According to MS2, cadmium telluride (CdTe) has a calculated electronic band gap of 0.91 eV. Measurements on CdTe (F-43m) find a band gap of 1.5 eV (sphalerite, at Γ).
According to non-SCC DFTB+LJ (tight binding), a two-dimensional (2D) nanosheet of 3R-molybdenum disulfide [R3m, #160] (2 layers thick) has a hole conductivity effective mass (directional harmonic mean) of 0.674 m_0.
According to EAM (force field), a (0001)-oriented hcp lead surface [P6_3/mmc, #194] (11.7 Å thick film) has a surface energy σ of 0.35 J/m^2. Experiment gives Pb (Fm-3m) a mean surface energy of 0.56 J/m² (generally measured just below the melting point).
At the MS2 level, a (100)-oriented CuH2 surface [P4_2/mnm, #136] (12.5 Å thick film) shows an E_vac − EF of 5.18 eV.
According to DFT-PBE, a (11-20)-oriented LaCuNCl surface [R3m, #160] (8.0 Å thick film) has a surface energy σ of 0.51 J/m^2.
According to PBE+D4, neutral antisite lanthanum on the rubidium sublattice in RbLaS2 [R-3m, #166] (biaxially strained by -2% in the (0001) plane, cell of 28 atoms) (remark: doubtful) has a cell spin magnetic moment of 0.000 μB.
According to DFT-PBE, Sc3InN4 [C2/m, #12] has a calculated electronic band gap of 1.01 eV.
At the DFT-PBE level, W2GeSi3 [Amm2, #38] shows an average DOS within approximately ±0.4 eV of the Fermi level of 0.174 states/eV per atom.
According to PBE0@PBE, zinc-blende SiGe [F-43m] has a calculated electronic band gap of 1.75 eV. In experiments on Si0.5Ge0.5 (alloy, amorphous), the optical gap is 1.45 eV (film, hydrogenated a-Si,Ge:H, about 50 at.% Ge, glow discharge, Tauc plot).
At the DFT-PBEsol level, CaSn3S4 [Pm-3m, #221] shows an average volume per atom of 23.4 Å^3/atom.
According to DFT-PBE, a sulfur atom occupying an arsenic lattice site (next to 1 Ga and 3 In) in CuPt-ordered InGaAs2 [R3m, #160] (1/14 substitution) (remark: doubtful: it includes the strain energy of another functional's geometry) has a substitutional energy of -0.66 eV.
At the DFT-PBE level, BaSrCaReS6 [I-4, #82] shows an average volume per atom of 24.6 Å^3/atom.
At the DFT (LDA) level, an iron atom occupying a cobalt lattice site (next to 6 Co, 6 Ge and 1 Si) in Co4SiGe3 [R3, #146] (biaxial ε∥ = -1% in (0001) ({111} in cubic indices), 25% Fe) shows a cell spin magnetic moment of 0.923 μB and a largest single-site spin moment (m_max) of 0.414 μB.
According to MACE-MPA-0 (machine-learned potential), Li3GaAl2O6 [C2/m] has a formation energy per atom of -2.60 eV/atom.
At the DFT-PBE level, a (110)-oriented TiRhCoAl surface [P4mm, #99] (6.4 Å thick film) shows an average DOS within approximately ±0.2 eV of the Fermi level of 0.544 states/eV per atom.
According to DFT-PBE, a (11-20)-oriented InGaTe2 surface [R-3m, #166] (6.4 Å thick film) has a surface energy σ of 0.26 J/m^2.
According to DFT-PBE, SrCaSn2O6 [Fm-3m] (remark: doubtful) has an average ε∞ of 4.315 and a long-wavelength refractive index n∞ averaged over polarisation directions of 2.077.
According to DFT-PBE, the (001) surface of Pt2Mo-type VNi2 [Immm] (3.8 Å film) has an average DOS within approximately ±0.2 eV of the Fermi level of 1.991 states/eV per atom.
At the DFT-PBE level, NaLaGa8 [C2/m] shows a minimum interatomic distance of 2.520 Å.
According to PBE+rVV10L, a two-dimensional (2D) nanosheet of CdI2-type hafnium diselenide (layer number N = 1) has a valence band maximum below the vacuum level of 5.49 eV.
According to HSE06@PBE, a (010)-oriented Sr3As4 surface [Fdd2, #43] (8.9 Å thick film) has a valence band maximum below the vacuum level of 3.62 eV.
At the DFT-PBE level, the (11-20) surface of InAlSb2 [R3m] (9.0 Å film) shows a calculated Eg^dir of 1.116 eV.
At the DFT-PBEsol level, CsCl-type CoFe shows an average electron speed at the Fermi level of 3.688 10⁵ m/s, a degree of spin polarisation around EF of -58.34 % and a largest single-site spin moment (m_max) of 2.720 μB. When it is measured, the ordered moment is 2.9 μB (for Fe, ordered alloy, neutron diffraction and magnetometer).
According to DFT (LDA), a sheet of ScVAs2Br2 [Pm] (1 layer) (remark: doubtful) has a CBM depth below vacuum of 5.09 eV.
According to HSE06@PBE, Ga2AlN3 [P3m1, #156] has a calculated Eg^dir of 3.631 eV. Experimentally, Ga2AlN3 (alloy, P63mc) has a band gap of 4.09 eV (film, photoluminescence peak).
At the DFT-PBEsol level, GaVC2 [R3m, #160] shows an a-axis length of 3.263 Å and a unit cell dimension c of 15.40 Å.
At the DFT (LDA) level, a two-dimensional (2D) nanosheet of ZrSn3Se8 [P-3m1, #164] (layer number N = 1) shows a CBM depth below vacuum of 5.98 eV.
At the PBE0@PBE level, a (11-20)-oriented CaGaGeH surface [P3m1, #156] (6.2 Å thick film) shows a calculated Eg^dir of 1.588 eV.
At the r²SCAN+D3(BJ) level, WMoS2Te2 [Cm] shows a formation energy per atom of -0.59 eV/atom.
According to DFT-PBE, LiPd [P-6m2, #187] has an average DOS within approximately ±0.4 eV of the Fermi level of 0.317 states/eV per atom.
According to DFT-PBE, Si4GeC3 [P-43m, #215] has a volumetric mass density of 3.569 g/cm³, a mean nearest-neighbour distance of 2.004 Å, an a-axis length of 4.685 Å, an average nearest-neighbor distance around Ge (CN = 4) of 2.216 Å and an average nearest-neighbor distance around C (CN = 4) of 1.974 Å.
According to DFT-PBEsol, the (110) surface of CsCl-type RuSi [Pm-3m] (10.3 Å film) has a mean nearest-neighbour distance of 2.473 Å, a film thickness measured between the outermost atomic centers of 8.303 Å and a minimum interatomic distance of 2.427 Å.